[PBEsol] Rb5CuSbAs (R3m): calculated bandgap = 0.6 eV
[HSE06] RhCuTe4 (P2/m), -0.8% [100] uniaxial strain: calculated bandgap = 0.0 eV
[PBEsol+D3(BJ)] AgAlO2 (Pna21), uniaxially strained by +4.5% along [001], zero transverse strain: calculated bandgap = 0.7 eV [experimental value: unstrained AgAlO2 (Pna21): band gap = 2.83 eV]
[MS0] SnPbGe4S2Te4 (Cm), -1.5% biaxial strain in the (001) plane: calculated bandgap = 0.4 eV
[r2SCAN+SOC] Sr2CuZn (R3m), +2.4% [11-20] uniaxial strain: calculated bandgap = 0.0 eV
[HSE06] AlBN2 (P-4m2): calculated bandgap = 4.4 eV
[LDA] CdSe (P63/mmc): calculated bandgap = 0.0 eV [experimental value: CdSe (phase not stated): band gap = 1.8 eV (300 K, direct; wurtzite or zinc blende not distinguished)]
[MN15-L] Ga2Al2P3As (P3m1), on the lattice of Ga2Al2P3Sb: calculated bandgap = 1.6 eV